DFT results

Formula	Space group	System	Functional	Remark	Result	measured
AlPS2Se2	P1	-	DD-RSH-CAM	-	computed minimum vertical band gap 3.685 eV	-
CdGeMg2O4	Pmm2	in the CdSnMg2O4 lattice	vdW-DF-cx	doubtful: it relaxed to a cell whose proportions differ from the given one's by over 8%	computed minimum vertical band gap 1.500 eV	-
YAuO2	P63/mmc	-0.5% biaxial strain in the (0001) plane	CHGNet 0.3.0+D3(BJ) (machine-learned potential)	-	strain-induced change in total energy 0.330 meV/atom; average in-plane stress (σxx + σyy)/2 (tensile > 0) -0.657 GPa	-
ScAuIn5	P4/mmm	-	DFT-PBEsol	-	lowest optical-branch frequency at the BZ center (negative for an imaginary mode) 47.57 cm^-1	-
Ti2Ta2Se7Te	Pm	-	r2SCAN+D3(BJ)	-	formation energy per atom -1.0 eV/atom	-
Ti3Sn	Cmcm	-	r2SCAN+SOC	-	mean density of states in a window of roughly ±0.2 eV centred on EF 0.889 states/eV per atom	-
Y6Ga2N	Fm-3m	-	MACE-MPA-0 (machine-learned potential)	-	arithmetic mean of the Voigt and Reuss shear moduli 38.23 GPa; E_Hill 96.13 GPa; C11 104.2 GPa; C12 46.92 GPa; C44 46.35 GPa; Voigt-Reuss-Hill Poisson ratio ν_VRH 0.257	-
Pt2NiAgCo8	P2/m	under uniaxial strain of +2% in the [010] direction, other dimensions fixed	hybrid DFT (HSE06)	-	mean density of states in a window of roughly ±0.4 eV centred on EF 0.272 states/eV per atom; DOS spin polarization near EF -38.03 %; maximum local spin moment 2.304 Bohr magnetons	-
C12H4I4Se2S4	P-1	-	HSE06+D3(BJ)	-	formation energy per atom 0.2 eV/atom	-
NiAgCu3	Cm	-	DFT (r2SCAN)	doubtful: it includes the strain energy of another functional's geometry	formation energy per atom 0.1 eV/atom	-
Co6GaAl5	Cmmm	(001) in-plane biaxial strain of +1%, no out-of-plane cell relaxation	DFT (r2SCAN)	-	mean nearest-neighbour distance 2.459 angstrom; shortest bond length from Co to its first coordination sphere 2.454 angstrom; d_max from Co to its first coordination shell 2.475 angstrom	-
α-nickel molybdate	-	+0.8% (001) biaxial strain	HISS	-	computed electronic band gap 4.9 eV	unstrained NiMoO4 (C2/m): optical gap = 2.81 eV (powder, UV-Vis diffuse reflectance)
Cd3Pb3S2Se4	P3m1	-	DFT-PBEsol	doubtful	average electron effective mass 0.32 m0	-
zinc-blende BeSe	F-43m	-1% biaxial strain in the (111) plane	GLLB-SC	-	average electron effective mass 0.35 m0	-
W2CoNiSi2	R-3m	in the Ta2CoNiSi2 lattice	AM05	-	mean density of states in a window of roughly ±0.2 eV centred on EF 1.071 states/eV per atom	-
Mn2Cr3AlS8	R-3m	-	hybrid DFT (HSE06)	-	cell volume per atom 19 A^3/atom	-
PtAg3Cu4	Pmm2	+1.5% (100) biaxial strain	EAM (force field)	-	cell volume per atom 14 A^3/atom	-
sulfur	I4/mmm	-	BEEF-vdW	-	cell volume per atom 25 A^3/atom	S (Fddd): volume = 25.32 Å³/atom (diffraction)
BaCa2Ag3O6	C2/m	-	DFT-PBEsol	without LO-TO splitting	highest-frequency Γ mode without LO–TO splitting 564 cm^-1	-
Hf3Mn4Al	R-3m	-	rev-vdW-DF2	doubtful: it includes the strain energy of another functional's geometry	formation energy per atom -0.2 eV/atom	-
alpha-La2WO6	-	(001) in-plane biaxial strain of -2.25%, no out-of-plane cell relaxation	DFT (r2SCAN)	-	lowest optical-branch frequency at the BZ center (negative for an imaginary mode) 32.05 cm^-1; relative permittivity εr (electronic contribution, averaged over directions) 4.387; zero-frequency electronic refractive index (directional average) 2.095	-
Sn8Bi2AsP3	Pm	-	r2SCAN+rVV10	-	formation energy per atom 0.0 eV/atom	-
Sr2Pd3O5	Cmmm	at 15 GPa	DFT-PBEsol	doubtful	mean density of states in a window of roughly ±0.2 eV centred on EF 0.594 states/eV per atom	-
Nb3PbO6	P6322	-	MACE-MPA-0 (machine-learned potential)	-	C44 24.26 GPa; Voigt-Reuss-Hill Poisson ratio ν_VRH 0.319; longitudinal sound velocity vl (polycrystalline) 5.536 km/s; shear sound speed (polycrystalline) 2.853 km/s; Debye temperature derived from elastic moduli 389.3 K	-